DFT results

Ti4AlGaC2 in P-6m2, 1 + 1 superlattice / DFT (PBEsol) / electronic density of states near the Fermi level (within about 0.4 eV): 0.385 states/eV per atom
Zr4CN3 in C2/m / DFT-LDA / electronic density of states near the Fermi level (within about 0.4 eV): 0.296 states/eV per atom
AlInMnNi in P4/mmm, 4 + 4 superlattice / DFT (PBE) / electronic density of states near the Fermi level (within about 0.4 eV): 0.578 states/eV per atom / spin polarisation near the Fermi level: -9.53 % / largest local magnetic moment (spin contribution): 3.146 μB
CuFeNi₂ in P2/m / LAK / electronic density of states near the Fermi level (within about 0.4 eV): 0.611 states/eV per atom / spin polarisation near the Fermi level: -57.62 % / largest local magnetic moment (spin contribution): 3.114 μB
CN₂Nb₃ in P6̄m2 / DFT (PBEsol) / electronic density of states near the Fermi level (within about 0.4 eV): 0.381 states/eV per atom
Ni in Fm-3m / r2SCAN meta-GGA / electronic density of states near the Fermi level (within about 0.4 eV): 1.329 states/eV per atom / spin polarisation near the Fermi level: -78.65 % / largest local magnetic moment (spin contribution): 0.789 μB; vs experimental value: ordered moment = 0.62 μB (for Ni, neutron scattering)
CoCu₂Ni₄Pt in P3m1, 1 + 1 superlattice / DFT (PBE) / electronic density of states near the Fermi level (within about 0.4 eV): 1.180 states/eV per atom / spin polarisation near the Fermi level: -62.77 % / largest local magnetic moment (spin contribution): 1.799 μB
NiPdSi₂ in Pmmn / DFT-LDA / electronic density of states near the Fermi level (within about 0.4 eV): 0.279 states/eV per atom
AlTi in P4/nmm, 2 + 2 superlattice / DFT (PBEsol) / electronic density of states near the Fermi level (within about 0.4 eV): 0.901 states/eV per atom / ħω_p (directional average): 4.433 eV / ab-plane unscreened plasma frequency: 4.506 eV / Drude plasma energy ħω_p along the c axis: 4.285 eV / directionally averaged resistivity–mean free path product: 10.47 10⁻¹⁶ Ω m² / ρ0λ within the basal plane: 9.864 10⁻¹⁶ Ω m²
rock-salt HfN in Fm-3m / DFT (PBE) / electronic density of states near the Fermi level (within about 0.4 eV): 0.304 states/eV per atom
hP12-WB2 in P63/mmc / WC / electronic density of states near the Fermi level (within about 0.4 eV): 0.265 states/eV per atom
L12 Ni₃Pt in Pm3̄m / revPBE / electronic density of states near the Fermi level (within about 0.4 eV): 1.509 states/eV per atom / spin polarisation near the Fermi level: -56.21 % / largest local magnetic moment (spin contribution): 0.749 μB
CoPt in P4/mmm, 3 + 3 superlattice / DFT (PBE) / electronic density of states near the Fermi level (within about 0.4 eV): 1.220 states/eV per atom / spin polarisation near the Fermi level: -46.60 % / largest local magnetic moment (spin contribution): 1.927 μB; vs experimental value: CoPt (CuAuI type, P4/mmm): ordered moment = 1.6 μB (for Co, ordered)
ordered AlAs₀.₅P₀.₅ in P4/mmm, 1 + 1 superlattice / SCAN / electronic density of states near the Fermi level (within about 0.4 eV): 0.306 states/eV per atom
Sn in P6/mmm / TPSS / electronic density of states near the Fermi level (within about 0.4 eV): 0.502 states/eV per atom
TaVC2 in Imm2 / DFT (PBEsol) / electronic density of states near the Fermi level (within about 0.4 eV): 0.819 states/eV per atom
TiWSe4 in P-6m2 / rev-vdW-DF2 / electronic density of states near the Fermi level (within about 0.4 eV): 0.334 states/eV per atom
Ta2WCo in Fm-3m / DFT (PBE) / electronic density of states near the Fermi level (within about 0.4 eV): 0.677 states/eV per atom / spin polarisation near the Fermi level: 24.51 % / largest local magnetic moment (spin contribution): 1.055 μB
Al3Au in I4/mmm / r2SCAN meta-GGA / electronic density of states near the Fermi level (within about 0.4 eV): 0.326 states/eV per atom
GaPV₂ in P6₃/mmc / DFT (PBEsol) / electronic density of states near the Fermi level (within about 0.4 eV): 0.640 states/eV per atom
AgAu in P3m1, 4 + 4 superlattice / TPSS (remark: doubtful) / electronic density of states near the Fermi level (within about 0.4 eV): 0.274 states/eV per atom
CoNiTe4 in P-3m1, 1 + 1 superlattice / r2SCAN meta-GGA / electronic density of states near the Fermi level (within about 0.4 eV): 0.417 states/eV per atom
GeSe₂ in P3̄m1 / PBE+D3(BJ) / electronic density of states near the Fermi level (within about 0.4 eV): 0.304 states/eV per atom
ordered Mo₀.₅W₀.₅N in P3m1, 2 + 2 superlattice / r²SCAN+rVV10 / electronic density of states near the Fermi level (within about 0.4 eV): 0.338 states/eV per atom